Calculated properties

SCAN gives Mn2Na14O9 in #147 a calculated widest band gap in the vicinity of the Fermi level of 0.658 eV and a calculated energy gap between occupied and unoccupied states of 0.658 eV.

r2SCAN+D3(BJ) gives Ga_Si in ScYSi2O7 in #5 (site fraction 1/6) a calculated widest band gap in the vicinity of the Fermi level of 4.775 eV and a calculated energy gap between occupied and unoccupied states of 0.490 eV.

DFT (r2SCAN) predicts that rock-salt lead(II) selenide in #225 has a calculated widest band gap in the vicinity of the Fermi level of 0.651 eV and a calculated energy gap between occupied and unoccupied states of 0.651 eV. Experimentally, it has a band gap of 0.27 eV (approximate).

PBE+D3(BJ) gives Vac_O⁰ (site 4 of 4) in Zn5MgO6 in #146 (24 atoms/cell) a calculated widest band gap in the vicinity of the Fermi level of 1.502 eV and a calculated energy gap between occupied and unoccupied states of 1.502 eV.

HSE06+D3(BJ)-ATM predicts that Vac_Ga⁰ (4-fold site) in LuGaO3 in #8 (30 atoms/cell) has a calculated widest band gap in the vicinity of the Fermi level of 2.324 eV, a calculated energy gap between occupied and unoccupied states of 0.331 eV, a net spin magnetization integrated over the cell of 1 μB and a maximum spin magnetic moment on a single atom of 0.596 μB.

HSE03 predicts that Cu_Li⁰ (site 2 of 2) in WMoCuLi2O8 in #1 (26 atoms/cell) (remark: doubtful) has a calculated widest band gap in the vicinity of the Fermi level of 2.260 eV.

MS2 predicts that K2MoO4 (dipotassium molybdate) in #227 has a calculated widest band gap in the vicinity of the Fermi level of 4.830 eV and a calculated energy gap between occupied and unoccupied states of 4.830 eV.

DFT (PBEsol) predicts that Vac_O⁰ (next to 1 Si) in SnZn4SiO8 in #82 (28 atoms/cell) has a calculated widest band gap in the vicinity of the Fermi level of 1.844 eV and a calculated energy gap between occupied and unoccupied states of 1.844 eV.

SCAN gives C in Fd-3m a calculated widest band gap in the vicinity of the Fermi level of 4.536 eV and a calculated energy gap between occupied and unoccupied states of 4.536 eV. When it is measured, the band gap is 5.5 eV (diamond, bulk).

DFT (LDA) gives N_O in Al2O3 (aluminum oxide) in #148 (site fraction 1/24) a calculated widest band gap in the vicinity of the Fermi level of 4.332 eV and a calculated energy gap between occupied and unoccupied states of 0.821 eV. Measurements on undoped Al2O3 (phase not stated) find a band gap of 8.8 eV (approximate).

HSE06@PBE gives zinc-blende CdSe in F-43m a calculated widest band gap in the vicinity of the Fermi level of 1.256 eV and a calculated energy gap between occupied and unoccupied states of 1.256 eV. In the lab, it shows a band gap of 1.7 eV (sphalerite, 300 K, direct).

PBEsol0 gives Ni_Zr in cubic BZO (site fraction 1/8) a calculated widest band gap in the vicinity of the Fermi level of 2.235 eV and a calculated energy gap between occupied and unoccupied states of 2.187 eV. In the lab, undoped BaZrO3 (cubic perovskite, Pm-3m) shows a band gap of 5.33 eV.

HSE06@PBE predicts that Cd_i⁰ in ZnCdSSe in #156 ((0001) biaxial strain ε = +1% (indexed on the ordered crystal's axes), 36 atoms per cell) has a calculated widest band gap in the vicinity of the Fermi level of 1.095 eV. As measured, Cd0.5Zn0.5S0.5Se0.5 (wurtzite, P63mc) has a band gap of 2.45 eV (film, 300 K, optical transmission).

DFT (r2SCAN) gives Vac_O⁰ (next to 1 Ga and 3 In) in AlGaIn2O6 in #187 (30 atoms/cell) a calculated widest band gap in the vicinity of the Fermi level of 0.911 eV and a calculated energy gap between occupied and unoccupied states of 0.858 eV.

AM05 gives Hf_Al (6-fold site) in Al4YN5 in #12 (site fraction 1/24) a calculated widest band gap in the vicinity of the Fermi level of 1.658 eV and a calculated energy gap between occupied and unoccupied states of 0.000 eV.

PBE0 predicts that O substituting for P in BP in R3m (1 in 25) (remark: doubtful) has a calculated widest band gap in the vicinity of the Fermi level of 1.000 eV and a calculated energy gap between occupied and unoccupied states of 1.000 eV. As measured, undoped BP (F-43m) has a band gap of 2.0 eV (300 K).

PBE+D3(BJ) predicts that Vac_Te⁰ (site 2 of 5) in ordered Mg0.4Cd0.6Te in #8 (30 atoms/cell) has a calculated widest band gap in the vicinity of the Fermi level of 1.009 eV and a calculated energy gap between occupied and unoccupied states of 1.009 eV. In experiments on Mg0.4Cd0.6Te (alloy, F-43m), the band gap is 2.35 eV (film, 5 K).

hybrid DFT (HSE06) predicts that a two-dimensional crystal of WSSe has a calculated widest band gap in the vicinity of the Fermi level of 2.271 eV and a calculated energy gap between occupied and unoccupied states of 2.271 eV.

hybrid DFT (HSE06) predicts that Sb_Se (next to 1 Mg and 3 Zn) in Zn3Mg3TeSe5 in #157 (doped with 20% antimony) (remark: doubtful) has a calculated widest band gap in the vicinity of the Fermi level of 2.099 eV, a net spin magnetization integrated over the cell of 0.000 μB and a maximum spin magnetic moment on a single atom of 0.000 μB.

DFT (PBE) predicts that Li_Cd in ordered Cd0.5Zn0.5Te in #156 (doped with 11.1% lithium and biaxially strained by -0.5% in the (0001) plane) has a calculated widest band gap in the vicinity of the Fermi level of 0.737 eV and a calculated energy gap between occupied and unoccupied states of 0.000 eV.

HSEsol predicts that Vac_Cs⁰ (12-fold site) in Tl2Cs2Cl3F3 in #160 (30 atoms/cell) (remark: doubtful) has a calculated widest band gap in the vicinity of the Fermi level of 2.084 eV, a net spin magnetization integrated over the cell of 0.500 μB and a maximum spin magnetic moment on a single atom of 0.147 μB.

DFT (PBEsol) predicts that In_Si (site 5 of 7) in ordered Sn0.125Si0.875C in #8 (site fraction 1/14) has a calculated widest band gap in the vicinity of the Fermi level of 1.745 eV and a calculated energy gap between occupied and unoccupied states of 0.000 eV.

PBE0@PBE predicts that In_Al⁰ (site 1 of 2) in Al2GaInO6 in #146 (40 atoms/cell) has a calculated widest band gap in the vicinity of the Fermi level of 5.541 eV and a calculated energy gap between occupied and unoccupied states of 5.541 eV.

PW91 gives Li_Zn (site 4 of 8) in ordered ZnS0.875Se0.125 in #156 (doped with 12.5% lithium) a calculated widest band gap in the vicinity of the Fermi level of 1.575 eV and a calculated energy gap between occupied and unoccupied states of 0.000 eV.